First-principles data

Q: What does LDA give for a (100)-oriented surface of Ag2In3 in P4/mbm, no. 127 (film 11.2 angstroms in thickness) (remark: doubtful: it includes the strain energy of another functional's geometry)?
A: The surface energy γ is 0.68 J/m^2.

Task: estimate the HSE result for a (100)-oriented surface of LaRhAsO in P4/nmm, no. 129 (film 6.1 angstroms in thickness) (remark: doubtful: it includes the strain energy of another functional's geometry).
Answer: surface energy γ 1.04 J/m^2

Task: estimate the r²SCAN result for the (10-10) surface of CdGa2HfO6 in P-3m1 (5.9 Å film).
Answer: surface energy γ 0.67 J/m^2

Task: estimate the r2SCAN+D3(BJ) result for a P-for-Sb substitution (5-fold site) in Sr2Ir4SnSb3 in C222, no. 21 (substituted fraction x = 1/9).
Answer: density of states within about 0.4 eV of the Fermi energy 0.535 states/eV per atom

Q: What does HSE give for Pb4S2SeTe in R-3m?
A: The a-axis lattice constant is 4.350 angstrom, the lattice constant c is 42.65 angstrom, the mass per unit volume is 7.838 g/cm3, the mean distance to the closest neighbouring atom is 3.042 angstrom and the smallest interatomic separation is 3.003 angstrom.

Q: What does r²SCAN give for Pb substituting for Si (site 5 of 6) in Si3GeSn2 in P3m1 (1 in 18)?
A: The a-axis lattice constant is 4.132 angstrom, the lattice constant c is 20.75 angstrom, the average distance from the dopant site to its 4 nearest neighbors is 2.746 angstrom and the change in cell volume per atom is 1.943 %.

When Ga7Te10 (R32) is measured, the formation enthalpy is -958 kJ/mol (relying on a tabulated enthalpy of Ga₂Te₃, at 298 K, by the electromotive force method).
Q: What does r2SCAN+D3(BJ) give for Ga7Te10 in R32, no. 155?
A: The E_f is -0.39 eV/atom.

Experimentally, undoped AgInTe2 (I-42d) has a band gap of 1.0 eV (bulk).
Q: What does HSE give for an Au-for-Ag substitution in AgInTe2 in I-42d, no. 122 (substituted fraction x = 1/8)?
A: The calculated largest gap near EF is 0.810 eV and the calculated E_gap (HOMO-LUMO) is 0.810 eV.

Q: What does HISS+SOC give for a (100)-oriented surface of LuBiO3 in Pnma, no. 62 (film 6.1 angstroms in thickness)?
A: The calculated band gap is 3.71 eV.

Q: What does r²SCAN give for a (110)-oriented surface of LaNb2O6 in C2/m, no. 12 (film 11.0 angstroms in thickness)?
A: The calculated band gap is 0.00 eV.

Task: estimate the LDA result for a (100)-oriented surface of Ba2ZnBi2 in Cmc2_1, no. 36 (film 9.7 angstroms in thickness).
Answer: EA 3.36 eV

Experimentally, Sr3Al2O6 (Pa-3) has a band gap of 6.3 eV.
Q: What does sX-LDA give for Sr3Al2O6 in I4/mmm?
A: The calculated band gap is 3.44 eV.

Task: estimate the r2SCAN+D3(BJ)-ATM result for Hf substituting for Y in YRhZn4 in F-43m (1 in 4) (remark: doubtful).
Answer: net magnetic moment of the simulation cell (spin only) 0.333 μB and maximum local spin moment 0.060 μB

Q: What does r²SCAN give for a (100)-oriented surface of Co2Ge in Pnma, no. 62 (film 4.9 angstroms in thickness) (remark: doubtful)?
A: The spin polarisation of the electronic states near the Fermi level is -32.05 %.

Q: What does GGA-PBEsol give for a (110)-oriented surface of RbCuC2 in P4/mmm, no. 123 (film 6.3 angstroms in thickness)?
A: The valence band maximum below the vacuum level is 4.50 eV.

Q: What does HSE give for the (11-20) surface of KAsF6 in R-3m (7.5 Å film)?
A: The calculated band gap is 8.39 eV.

Q: What does GGA-PBEsol give for a (100)-oriented surface of UNi2P2 in I4/mmm, no. 139 (film 3.7 angstroms in thickness)?
A: The surface energy γ is 1.90 J/m^2.

Task: estimate the r²SCAN result for a (001)-oriented surface of TaW in P-1, no. 2 (film 9.1 angstroms in thickness).
Answer: mean distance to the closest neighbouring atom 2.709 angstrom, film thickness measured between the outermost atomic centers 6.784 angstrom and smallest interatomic separation 2.671 angstrom

When YAuSi (P63mc) is measured, the volume is 20.03 Å³/atom (diffraction).
Q: What does GGA-PBEsol give for YAuSi in P-62m, no. 189?
A: The V/N is 19.0 Å^3/atom.

In the lab, bulk YNbO4 (C2/c) shows a band gap of 4.1 eV.
Q: What does r2SCAN+D3(BJ) give for a (010)-oriented surface of YNbO4 in P2/c, no. 13 (film 5.4 angstroms in thickness)?
A: The calculated direct band gap is 4.476 eV.

Q: What does vdW-DF2 give for a neutral H interstitial in MgCdZn4S6 in P3m1 (36-atom cell) (remark: doubtful: the moment doesn't fit the electron count, so bands are partly filled on this k-mesh)?
A: The calculated largest gap near EF is 1.690 eV and the calculated E_gap (HOMO-LUMO) is 0.000 eV.

Task: estimate the r²SCAN result for a (100)-oriented surface of Ge2C in I-4m2, no. 119 (film 5.2 angstroms in thickness).
Answer: density of states within about 0.2 eV of the Fermi energy 0.520 states/eV per atom

Task: estimate the r²SCAN result for Cs3IrO4 in I4/mmm, no. 139.
Answer: a-axis lattice constant 6.824 angstrom and lattice constant c 7.861 angstrom

Q: What does vdW-DF-cx give for SrCaIr2Si2 in P4mm, no. 99?
A: The density of states within about 0.4 eV of the Fermi energy is 0.474 states/eV per atom.

Q: What does HSE give for neutral H in an interstitial position in HfTi2N3 in P-1, no. 2 (24-site supercell, all Δμ = 0 relative to the elemental phases) (remark: doubtful: it includes the strain energy of another functional's geometry)?
A: The formation energy is 2.00 eV.

Q: What does HSE give for the (10-10) surface of Cs5CuSb2 in R-3m (9.2 Å film) (remark: doubtful: the k-mesh, or the interpolation on it, may be too coarse)?
A: The EA is 1.42 eV.

Q: What does HSE give for the neutral Ag vacancy in AgIn3As2Se2 in P-4m2, no. 115 (32-site supercell, all Δμ = 0 relative to the elemental phases)?
A: The formation energy is 1.41 eV.

Q: What does r²SCAN give for a Mn-for-B substitution in wurtzite BP in P6_3mc, no. 186 (substituted fraction x = 1/36)?
A: The net magnetic moment of the simulation cell (spin only) is 4 μB and the maximum local spin moment is 3.252 μB.

Task: estimate the OFR2 result for the neutral W vacancy in TaWMo2 in P4/mmm, no. 123 (32-site supercell, all Δμ = 0 relative to the elemental phases) (remark: doubtful: it includes the strain energy of another functional's geometry).
Answer: formation energy 4.49 eV

Q: What does PET-OMat-S (machine-learned potential) give for Y3PdAl3Si2 in P-62m, no. 189?
A: The E_f is -0.83 eV/atom.

Task: estimate the MS2 result for TaNbC in P3m1, no. 156 (remark: doubtful).
Answer: ⟨vF⟩ 3.628 10⁵ m/s

Q: What does HSE give for a (0001)-oriented surface of PdAu3 in P6_3/mmc, no. 194 (film 9.4 angstroms in thickness) (remark: doubtful)?
A: The WF is 5.11 eV.